Simulation summary

According to LDA+U, magnesium titanium trioxide (MgTiO3) (C2/c) (remark: doubtful) has a harmonic average of the effective mass of holes over crystal directions of 2.886 m0. According to PBE, YbMg2Bi2 (P-3m1) (-1.2% isotropic strain within the (0001) plane) (remark: 4f levels left out) has a total energy per atom referenced to zero strain of 2.350 meV atom⁻¹ and a half-trace of the in-plane stress tensor (compression negative) of -1.042 GPa. According to SevenNet-0 (machine-learned potential), Si5C3 (P-43m) (at 2 GPa) has a volume of 12.4 Å³/atom. At the MACE-MPA-0+D3(BJ) (machine-learned potential) level, zirconium(IV) silicate (ZrSiO4) (I-4m2) shows a ΔEf of -3.01 eV atom⁻¹. When ZrSiO4 (zircon, I41/amd) is measured, the formation enthalpy is -2033.4 kJ/mol (298 K). According to r2SCAN, PtSn4 (Ccce) (+1% biaxial strain in the (001) plane) has a near-Fermi-level density of states (DOS, window half-width ≈ 0.2 eV) of 0.315 states/eV per atom and a half-trace of the in-plane stress tensor (compression negative) of 1.203 GPa. According to LDA, Tl2LiScF6 (Fm-3m) (at 6 GPa) has a volume of 12.4 Å³/atom. At the AM05 level, MgNi2P (Pnma) (remark: doubtful: it includes the strain energy of another functional's geometry) shows a ΔEf of -0.58 eV atom⁻¹. At the PBEsol level, an ultrathin sheet of stannous selenide (SnSe) (biaxial in-plane strain ε = +1.5%) shows an ionisation energy of 4.41 eV. According to PW91, TlTi5Se8 (C2/m) has a calculated energy band gap of 0.00 eV. According to LDA, L12 LuAl3 (Pm-3m) has a near-Fermi-level density of states (DOS, window half-width ≈ 0.2 eV) of 0.307 states/eV per atom. According to r2SCAN+SOC, NbWMo2S8 (Imm2) (+1% biaxial strain in the (010) plane) has a calculated energy band gap of 0.00 eV. According to PBE, indium monochloride (InCl) (Pm-3m) has a calculated energy band gap of 1.26 eV. At the PBE level, barium dihydride (BaH2) (P-62m) shows a volume of 18.3 Å³/atom. Experiment gives BaH2 (Pnma) a volume of 18.54 Å³/atom (diffraction). According to SevenNet-l3i5 (machine-learned potential), GaAlPSb (R3m) has a Hill-averaged shear modulus GH of 26.45 GPa, an E_Hill of 68.13 GPa, an elastic stiffness constant C11 of 86.76 GPa, an elastic stiffness constant C12 of 30.58 GPa, an elastic stiffness constant C13 of 37.42 GPa and an elastic stiffness constant C33 of 99.80 GPa. At the PBE level, Ti2HgC2 (P4mm) (at the lattice parameters of Ti2HgN2) shows a ⟨dNN⟩ of 2.098 Å and a mean C-site bond distance (CN = 4) of 2.078 Å. According to EAM (force field), NiCuAl2 (P2/m) (-1% isotropic strain within the (001) plane) (remark: doubtful: it relaxed to a cell whose proportions differ from the given one's by over 8%) has a volume of 14.0 Å³/atom. At the GW (G₀W₀@PBE) level, magnesium monoxide (MgO) (Fm-3m) shows a calculated energy band gap of 7.30 eV. Experiment gives it a band gap of 7.8 eV (direct). At the PBE level, ScVC2 (R-3m) (-0.75% isotropic strain within the (0001) plane) shows a strain perpendicular to the (0001) plane of 0.503 %. According to HSE06@PBE, disodium telluride (Na2Te) (P6_3/mmc) has a calculated energy band gap of 1.65 eV. At the GW (G₀W₀@PBEsol) level, β-indium(II) selenide (P6_3/mmc) shows a calculated smallest valence-to-conduction band gap at the same k-point of 0.960 eV. Measurements on it find a band gap of 1.28 eV. According to r2SCAN+D3(BJ), ReSSe (P-3m1) has a cell length a of 3.215 Å, a c-axis length of 12.54 Å, a mass per unit volume of 8.792 g/cm^3, a ⟨dNN⟩ of 2.427 Å, a smallest first-neighbour distance of sulfur of 2.358 Å and a longest S bond length in the first coordination shell of 2.358 Å. At the GFN1-xTB (tight binding) level, W2Se3S (Cm) (-3% biaxial strain in the (100) plane) shows a harmonic average of the effective mass of holes over crystal directions of 1.209 m0, a total energy per atom referenced to zero strain of 23.12 meV atom⁻¹ and a half-trace of the in-plane stress tensor (compression negative) of -7.146 GPa. According to r2SCAN, an ultrathin sheet of indium(II) sulfide (InS) has an ionisation energy of 6.61 eV. According to PBEsol, AgAsSe2 (R-3m) has a cell length a of 3.869 Å, a c-axis length of 19.03 Å, a mass per unit volume of 6.881 g/cm^3 and a ⟨dNN⟩ of 2.726 Å. Measurements on it find a = 3.915, c = 20.376 Å (diffraction). At the HSE06@PBE level, GaAl2N3 (P3m1) ((0001) biaxial strain, ε∥ = +1%, ε⊥ = 0) shows a calculated energy band gap of 3.96 eV. As measured, GaAl2N3 (alloy, P63mc) has a band gap of 4.87 eV (film, optical transmittance and reflectance). According to PBE, In6P5As (P3m1) has a mass per unit volume of 4.719 g/cm^3, a ⟨dNN⟩ of 2.590 Å, a cell length a of 4.231 Å, a c-axis length of 20.85 Å and a mean In-site bond distance (CN = 4) of 2.596 Å. According to revPBE, ZnGePSb (Pmm2) (at the lattice parameters of ZnSiPSb) has an average vF of 3.817 10⁵ m/s. According to PBEsol, lautite (CuAsS) (Pnma) (+0.75% isotropic strain within the (001) plane) has a volume of 19.0 Å³/atom. In the lab, unstrained CuAsS (Pnma) shows a volume of 19.37 Å³/atom (diffraction). According to PBE, GaAlP2 (P3m1) (+1.6% uniaxial strain along [0001], other dimensions held) has a ⟨dNN⟩ of 2.389 Å, a smallest first-neighbour distance of phosphorus of 2.386 Å and a longest P bond length in the first coordination shell of 2.418 Å. At the PBE level, WTi3O8 (C2/m) shows a magnetic moment of 0.10 μ_B/atom. According to PBEsol+D3(BJ), BaO (P4/nmm) has a calculated smallest valence-to-conduction band gap at the same k-point of 3.522 eV. Experiment gives BaO (NaCl type, Fm-3m) a smallest direct gap of 3.98 eV (single crystal, 2 K, direct gap at X point). According to PBEsol, Ru3Pt (Pmm2) (+0.8% uniaxial strain along [010]) has a volume of 13.8 Å³/atom.